First-principles data

Calculations on Pb substituting for Ta in NbTaC2 (space group P4/mmm) (1 in 8) with PW91 (remark: doubtful: it includes the strain energy of another functional's geometry) yield a substitution energy of 7.86 eV. Calculations on the (1 1 0) 3C-SiC surface (H-capped slab of thickness 7.7 Å) with PBE+D3(BJ) yield an IP of 5.13 eV. Calculations on a neutral Se vacancy (VSe) (site 1 of 8) in ordered In₀.₁₂₅Ga₀.₈₇₅Se (space group No. 156) (pure-element reservoirs, 48-atom supercell) with PBE+D3 (remark: doubtful: it includes the strain energy of another functional's geometry) yield a formation enthalpy of 2.88 eV. Calculations on neutral Cd on the Zn site (CdZn) in ordered Zn₀.₇₅Cd₀.₂₅Cl₂ (space group No. 166) (pure-element reservoirs, 24-atom supercell) with PBEsol+D3(BJ) (remark: doubtful: it includes the strain energy of another functional's geometry) yield a formation enthalpy of 0.05 eV. With DFT (PBEsol), we obtain for the (001) surface of ZrTi2N3 (space group Immm) (4.6 Å film) a density of electronic states g(E) within roughly 0.2 eV on either side of the Fermi level of 0.530 states/eV per atom. With DFT-LDA, we obtain for the (0 1 0) Ti₂CoCu surface (space group No. 11) (9.0 Å slab) a calculated Eg of 0.00 eV. With rigid-ion Morse (force field), we obtain for hexagonal GeO₂ a volume per atom of 16.6 A^3/atom. Measurements on GeO2 (P3221) find a volume of 13.54 Å³/atom (298 K, diffraction). Calculations on a neutral Li vacancy (VLi) (10-fold site) in ordered Li₃OCl₀.₅Br₀.₅ (space group No. 123) (pure-element reservoirs, 30-atom supercell) with MACE-MPA-0 (machine-learned potential) yield a formation enthalpy of 2.85 eV. With DFT (PBE), we obtain for the (1 0 0) TeSe surface (space group No. 5) (11.0 Å slab) a surface energy σ of 0.35 J/m². With DFT (PBE), we obtain for the (001) surface of BaSn (space group Cmcm) (14.2 Å film) a work function Φ of 2.95 eV. Calculations on HfVNiSi₂ (space group No. 119) with DFT (PBE) yield a calculated Eg of 0.00 eV. Calculations on the (1 0 0) CaNiGeH surface (space group No. 129) (7.9 Å slab) with MS2 yield a density of electronic states g(E) within roughly 0.2 eV on either side of the Fermi level of 0.204 states/eV per atom. With HSE06@PBE, we obtain for the (112̄0) InGaAlAs₃ surface (space group No. 156) (4.1 Å slab) a calculated minimum direct energy gap of 2.449 eV. Calculations on the (1 0 0) Ti₃MoSi₂C₆ surface (space group No. 5) (9.7 Å slab) with r2SCAN+D3(BJ) yield a work function Φ of 3.90 eV. With HSE06@PBE, we obtain for MgCdS2 (space group Cm) a calculated Eg of 2.97 eV. With rSCAN, we obtain for cubic spinel Ge₃N₄ a calculated Eg of 2.62 eV.